Q: What does PET-MAD-S 1.6 (machine-learned potential) give for Ga2Al2As3Sb [No. 5]?
A: The formation energy is -0.44 eV/atom.

Task: estimate the rev-vdW-DF2 result for a sheet of GeBiSbTe4 (two layers, parallel, Te over Ge) (remark: doubtful).
Answer: work function 5.37 eV

In the lab, KNbO3 (P4mm) shows a volume of 12.98 Å³/atom (diffraction).
Task: estimate the DFT (PBE) result for cubic potassium metaniobate.
Answer: volume 13.0 Å³/atom

Task: estimate the MACE-MPA-0+D3(BJ) (machine-learned potential) result for a freestanding sheet of GaSe (gallium monoselenide) (two monolayers stacked with a 180° twist, selenium above selenium).
Answer: binding energy of the two layers 0.168 J/m²

Task: estimate the DFT-LDA result for Pb4GeCSn2 [P-4m2] (2 + 2 superlattice) (remark: doubtful: it relaxed to a cell whose proportions differ from the given one's by over 8%).
Answer: density of states within about 0.4 eV of the Fermi level 0.279 states/eV per atom

Q: What does DFT (PBEsol) give for Co2Pd2BiSbAs2 [Pmm2] (1 + 1 superlattice)?
A: The density of states within about 0.4 eV of the Fermi level is 0.691 states/eV per atom and the highest zone-centre vibration of the computed cell is 269.8 cm⁻¹.

Task: estimate the SevenNet-l3i5 (machine-learned potential) result for ZnGeAsP [No. 81] (SL with (m, n) = (2, 2)).
Answer: volume 21.9 Å³/atom

Task: estimate the SCAN result for PbSiCSn [Pmn21].
Answer: volume 20.4 Å³/atom

Task: estimate the rev-vdW-DF2 result for a freestanding sheet of WTe2 (tungsten(IV) telluride) (2L, parallel orientation, Te eclipsing Te).
Answer: electron affinity 3.79 eV

Task: estimate the PBE+D3(BJ) result for a freestanding sheet of ordered GaSe0.5S0.5 (parallel-stacked bilayer, S on top of Ga) (remark: doubtful).
Answer: electron affinity 3.74 eV

Experiment gives SiO2 (amorphous) a band gap of 8.9 eV (approximate).
Task: estimate the hybrid DFT (HSE06) result for beta-cristobalite silicon(IV) oxide [No. 227].
Answer: calculated band gap 7.06 eV

Q: What does DFT (PBEsol) give for ordered Hf0.5Ti0.5O2 [No. 65] (SL with (m, n) = (1, 1))?
A: The highest zone-centre vibration of the computed cell is 800.0 cm⁻¹.

Q: What does PBE0@PBE give for perovskite caesium cadmium fluoride?
A: The calculated band gap is 6.16 eV.

Task: estimate the DFT (PBEsol) result for Mg3O2S [No. 164].
Answer: lattice constant a 3.216 Å, lattice constant c 7.951 Å, density 3.193 g/cm³, mean distance to the nearest neighbour 2.245 Å and mean distance from S to its 6 nearest neighbours 2.451 Å

Task: estimate the HSE06@PBE result for a sheet of WSeTe.
Answer: calculated smallest direct gap 2.098 eV

Task: estimate the r2SCAN+D3(BJ) result for a freestanding sheet of CaCl2 (calcium dichloride) (untwisted bilayer, Cl over a subsurface Cl site of the other layer).
Answer: ionization potential 8.43 eV